First-principles data

We ran r²SCAN on InPb4Te5 (No. 139) (ε_[100] = -2%, uniaxial) (remark: doubtful: the k-mesh, or the interpolation on it, may be too coarse) and found that its DOS near E_F (about ±0.2 eV) is 0.143 states/eV per atom.
We ran revPBE+D3(BJ) on B1 lanthanum arsenide (remark: doubtful) and found that its DOS near E_F (about ±0.2 eV) is 0.115 states/eV per atom.
When Co2Cu (No. 164) (ε_biax = -2% in the (0001) plane) is calculated with GGA-PBEsol, the DOS near E_F (about ±0.2 eV) is 0.772 states/eV per atom, the ⟨v_F⟩ is 3.639 10⁵ m/s, the spin polarization near E_F is -55.92 %, the largest atomic spin magnetic moment is 1.535 Bohr magnetons and the mean in-plane stress σ_∥ (positive = tensile) is -10.41 GPa.
When CrMnP2 (No. 164) is calculated with LDA, the DOS near E_F (about ±0.2 eV) is 0.570 states/eV per atom, the ⟨v_F⟩ is 3.052 10⁵ m/s, the spin polarization near E_F is -4.41 % and the largest atomic spin magnetic moment is 1.458 Bohr magnetons.
When CeAg2Ge2 (No. 139) (lattice fixed to that of CeNi2Ge2) is calculated with r²SCAN (remark: doubtful), the DOS near E_F (about ±0.2 eV) is 0.845 states/eV per atom.
When L10 titanium aluminide (ε_[100] = +2%, uniaxial) is calculated with GGA-PBEsol, the DOS near E_F (about ±0.2 eV) is 0.901 states/eV per atom, the ⟨v_F⟩ is 3.723 10⁵ m/s, the total energy per atom referenced to zero strain is 3.010 meV atom⁻¹ and the axial stress under uniaxial loading (tensile positive) is 2.939 GPa.
We ran PBE+D3(BJ) on GeBiSbSe4 (No. 160) and found that its DOS near E_F (about ±0.2 eV) is 0.391 states/eV per atom.
We ran GGA-PBE on VCrH (No. 8) and found that its DOS near E_F (about ±0.2 eV) is 0.609 states/eV per atom and its ⟨v_F⟩ is 2.816 10⁵ m/s.
When ZrWSiN (R3m) (on the lattice of ZrTaSiN) is calculated with GGA-PBE, the DOS near E_F (about ±0.2 eV) is 0.661 states/eV per atom and the ⟨v_F⟩ is 3.245 10⁵ m/s.
We ran LDA on TaNbCN (No. 160) and found that its DOS near E_F (about ±0.2 eV) is 0.295 states/eV per atom and its ⟨v_F⟩ is 7.739 10⁵ m/s.
When AgIn4AuSn4 (No. 5) is calculated with revPBE, the DOS near E_F (about ±0.2 eV) is 0.423 states/eV per atom.
When Cu2AlSe2 (I4/mmm) (on the lattice of Cu2TlSe2) is calculated with r²SCAN, the DOS near E_F (about ±0.2 eV) is 0.498 states/eV per atom.
We ran optB86b-vdW on BaHg (Pm-3m) (+1% biaxial strain in the (001) plane) and found that its DOS near E_F (about ±0.2 eV) is 0.707 states/eV per atom, its ⟨v_F⟩ is 6.619 10⁵ m/s, its total energy per atom referenced to zero strain is 1.014 meV atom⁻¹ and its mean in-plane stress σ_∥ (positive = tensile) is 0.550 GPa.
We ran r²SCAN+rVV10 on Cr2FeRuN (No. 123) (ε_biax = +2% in the (110) plane) and found that its DOS near E_F (about ±0.2 eV) is 1.169 states/eV per atom.
We ran GGA-PBE on AgCdInSb2 (Cmc21) (+2% biaxial strain in the (001) plane, other dimensions held) and found that its DOS near E_F (about ±0.2 eV) is 0.383 states/eV per atom, its total energy per atom referenced to zero strain is 5.708 meV atom⁻¹ and its mean in-plane stress σ_∥ (positive = tensile) is 1.728 GPa.
When Mn3SeTe2 (Imm2) (on the lattice of Zn3SeTe2) is calculated with GGA-PBEsol, the DOS near E_F (about ±0.2 eV) is 0.731 states/eV per atom, the spin polarization near E_F is -38.09 % and the largest atomic spin magnetic moment is 4.101 Bohr magnetons.
When Hf2ZrNb2N5 (No. 71) ((001) biaxial strain, ε_∥ = +2.25%, ε_⊥ = 0) is calculated with GGA-PBEsol (remark: doubtful: the k-mesh, or the interpolation on it, may be too coarse), the DOS near E_F (about ±0.2 eV) is 0.477 states/eV per atom.
When HfCrN2 (P4/mmm) is calculated with GGA-PBE, the DOS near E_F (about ±0.2 eV) is 0.350 states/eV per atom, the ⟨v_F⟩ is 5.737 10⁵ m/s, the spin polarization near E_F is 23.07 %, the Voigt–Reuss–Hill shear modulus is 158.9 GPa, the isotropic Young's modulus in the Voigt–Reuss–Hill (VRH) scheme is 390.2 GPa and the elastic constant C11 is 465.2 GPa.
We ran LAK on Re2HgGa (No. 123) and found that its DOS near E_F (about ±0.2 eV) is 0.898 states/eV per atom and its ⟨v_F⟩ is 4.782 10⁵ m/s.
Measurements on Co (cubic close-packed (fcc), nanocrystalline, Fm-3m) find an ordered moment of 1.8 μB (film, 21.6 nm, for Co, 300 K, SQUID magnetometry). When face-centered cubic cobalt is calculated with GGA-PBEsol, the DOS near E_F (about ±0.2 eV) is 1.167 states/eV per atom, the ⟨v_F⟩ is 3.763 10⁵ m/s, the spin polarization near E_F is -73.42 % and the largest atomic spin magnetic moment is 1.734 Bohr magnetons.
When TaNi3Cu3Ga (Pmmm) (at 12 GPa) is calculated with AM05, the DOS near E_F (about ±0.2 eV) is 0.898 states/eV per atom.
We ran GGA-PBE on Ni3CuAl4 (No. 166) (ε_biax = -2% in the (0001) plane) and found that its DOS near E_F (about ±0.2 eV) is 0.331 states/eV per atom.
When TaSnS2Se2 (No. 187) is calculated with r²SCAN, the DOS near E_F (about ±0.2 eV) is 0.382 states/eV per atom.
We ran GGA-PBE on Na2ScBiSb (No. 129) and found that its DOS near E_F (about ±0.2 eV) is 0.890 states/eV per atom.